Simulation summary

| formula | space group | case | expt. | theory | remark | result |
|---|---|---|---|---|---|---|
| hexagonal F2 Pb1 | P-62m | - | - | G0W0 from r2SCAN (with r2SCAN's spin-orbit coupling added) | - | computed least direct gap by G0W0 with spin-orbit coupling 5.14 eV; computed excess of the least direct gap over the band gap by G0W0 with spin-orbit coupling 0.06 eV |
| Na4Al3Ge3O12Cl | P-43n | - | - | r²SCAN | - | hydrostatic piezoelectric coefficient 0.0 pC/N; largest piezoelectric shear coefficient 6.7 pC/N; largest coupling of a shear thickness vibration 3.0 % |
| LiAuSe | Cmme | - | - | HSE06 | - | computed least direct gap 2.65 eV |
| M-type YTaO₄ | - | - | optical gap = 5.0 eV (single crystal, absorption edge from Tauc plots of polarized transmittance) | HSE06 | - | computed least direct gap 5.90 eV |
| rhombohedral Ca1 I3 K1 | R3c | - | - | r2SCAN+rVV10, averaged at 300 K | - | mean hole mass 1.56 mₑ |
| orthorhombic Cd2 Ni1 Sr1 | Cmcm | - | - | r2SCAN, from the optical spectrum | - | plasma energy of the free electrons 4.21 eV |
| orthorhombic Ba1 Tl3 | Cmcm | - | - | anisotropic Eliashberg theory in PBEsol | - | superconducting temperature by anisotropic Eliashberg theory 1.7 K |
| ZnBe3Se4 | P-43m | - | - | r²SCAN | - | formation energy -0.9 eV per atom |
| cubic Ir1 Mo6 Si1 | Pm-3 | compare: mixture | - | PBEsol | - | volume in PBEsol 14.75 Å³ per atom; formation energy in PBEsol -0.245 eV per atom |
| Ti2B2C | R-3m | - | - | r²SCAN | - | net magnetic moment 0.0 μB per atom |
| NaSnSb | P63mc | - | - | optB88-vdW | - | density 4.40 g/cm³; states at Fermi level 0.14 per eV per atom |
| tetragonal Ba1 Cs1 I3 | P4/nmm | - | - | r2SCAN+rVV10 | without LO-TO splitting | highest zone-center phonon frequency 103 cm⁻¹ |